With HSE06, we obtain for MgCd3TeSe3 (R3m) a theoretical band gap of 1.82 eV. Calculations on tetragonal KBH4 with HSE06 yield a lattice constant a of 4.723 Å, a lattice constant c of 6.627 Å, a density of 1.212 g/cm³, a mean distance to the nearest neighbour of 1.486 Å and a shortest distance between two atoms of 1.225 Å. Experiment gives it a = 4.684, c = 6.571 Å (diffraction). Experiment gives KBH4 (Fm-3m) a density of 1.178 g/cm³. With r2SCAN+SOC, we obtain for substitutional silver on the niobium site in CuAu-type NbIr (1 in 16) a substitution energy of 1.89 eV. With PBEsol, we obtain for Ca2IrRhSi2 (P21/m) an energy of formation of -0.85 eV/atom. Calculations on the (100) surface plane of ThOsSi3 (I4mm) (8.4 Å film) with r2SCAN yield a density of states within about 0.2 eV of the Fermi level of 0.493 states/eV per atom. Calculations on the (100) surface of La4HfAs5 (I4) (18.8 Å film) with optB88-vdW yield a work function of 3.14 eV. With SevenNet-l3i5 (machine-learned potential), we obtain for Sc2Ni6Si (C2/m) a volume of 13.1 Å³/atom. With AM05, we obtain for a neutral silicon-on-technetium antisite defect in TcSi (P213) (32-atom cell) a density of states within about 0.4 eV of the Fermi level of 0.633 states/eV per atom. Calculations on Ba3Fe2O8 (R-3m) with CHGNet 0.3.0 (machine-learned potential) yield a volume of 16.6 Å³/atom. Calculations on the (11-20) surface plane of Zr4C2TeSe (P-6m2) (5.2 Å film) with HSEsol yield a density of states within about 0.2 eV of the Fermi level of 0.307 states/eV per atom. Calculations on the (10-10) surface plane of Cs2SnCl6 (P-3m1) (18.7 Å film) with HSE06 yield a theoretical smallest direct gap of 4.198 eV. Experimentally, bulk Cs2SnCl6 (vacancy-ordered double perovskite, Fm-3m) has a band gap of 3.9 eV. With BLYP, we obtain for the (110) surface plane of SrCaInN (Cmcm) (10.6 Å film) a work function of 2.37 eV. With PET-MAD-S 1.6 (machine-learned potential), we obtain for a neutral vacancy on the nitrogen sublattice (site 3 of 3) in HfTi7N4 (Imm2) (36-atom cell, from the pure elements) a defect formation energy of 4.66 eV. With r2SCAN, we obtain for TaNb2Ge2 (P4/mbm) a volume of 16.6 Å³/atom. Calculations on a neutral vacancy on the lanthanum sublattice in LaYCu2O2Te2 (P4mm) (32-atom cell) with r2SCAN yield a theoretical widest gap near the Fermi level of 1.589 eV and a theoretical gap between filled and empty levels of 0.000 eV. Calculations on BaMgSe2O8 (R-3) with HSE06 yield a volume of 14.1 Å³/atom. With r2SCAN, we obtain for the (010) surface plane of TiVO4 (Imm2) (9.4 Å film) a surface energy of 0.71 J/m2. Calculations on substitutional sulfur on the oxygen site (next to 2 Sn) in Ba3ScSn2O9 (P-3m1) (1 in 18) with SevenNet-0 (machine-learned potential) yield a substitution energy of 2.38 eV. Calculations on Sr2Sn3O8 (C2/m) with r2SCAN yield a volume of 15.0 Å³/atom. With HSE12, we obtain for the (10-10) surface plane of Ta2RuFe3 (P63/mmc) (4.1 Å film) a work function of 4.11 eV. Calculations on Zn5In2Te8 (I-4m2) with r2SCAN yield a mean electron mass of 0.15 m_e. Calculations on the (110) surface plane of HfAgCuIn (F-43m) (13.8 Å film) with LDA (remark: doubtful: the cells may differ in a second way, such as a distortion that only some of them made, so their differences needn't come from the stated change) yield a density of states within about 0.2 eV of the Fermi level of 0.448 states/eV per atom. With HSE06, we obtain for FrRb2Br3 (P-3m1) a theoretical widest gap near the Fermi level of 5.194 eV and a theoretical gap between filled and empty levels of 5.194 eV. With optPBE-vdW, we obtain for Mo3WSi4Ge4 (Immm) (remark: doubtful: it includes the strain energy of another functional's geometry) an energy of mixing from MoSiGe and WSiGe in the Cmmm structure of 0.137 meV/atom. Calculations on the (10-10) surface plane of GdPdIn (P-62m) (19.7 Å film) with r2SCAN yield a surface energy of 1.33 J/m2. With r2SCAN, we obtain for a neutral vacancy on the lanthanum sublattice in SrCa2LaRu (P4/mmm) (30-atom cell) a density of states within about 0.4 eV of the Fermi level of 0.845 states/eV per atom. With r2SCAN+D3(BJ), we obtain for a neutral tantalum-on-hafnium antisite defect (next to 2 Se and 4 Te) in Hf2TaSe3Te3 (Cm) (27-atom cell, from the pure elements) a defect formation energy of 1.95 eV. With r2SCAN+rVV10, we obtain for In8AlGaP6Sb4 (C2) (remark: doubtful: it includes the strain energy of another functional's geometry) an energy of formation of -0.27 eV/atom. With r2SCAN+SOC, we obtain for the (100) surface of TiTaMo3 (Fmm2) (9.5 Å film) (remark: doubtful: it includes the strain energy of another functional's geometry) a surface energy of 3.16 J/m2. Calculations on In12Se3S (R-3m) with r2SCAN yield an energy of formation of -0.28 eV/atom. Calculations on a neutral copper-on-arsenic antisite defect in Mg2CuAs2O8 (P-1) (26-atom cell) with r2SCAN yield a net spin moment of the cell of 4 μB and a largest spin moment on one atom of 1.030 μB. With HSE06, we obtain for the (010) surface plane of HfTi2VO8 (Immm) (9.8 Å film) (remark: doubtful: the run may have ended in a false, metastable or unconverged electronic or spin state) a density of states within about 0.2 eV of the Fermi level of 0.130 states/eV per atom and a spin polarisation near the Fermi level of 100 %.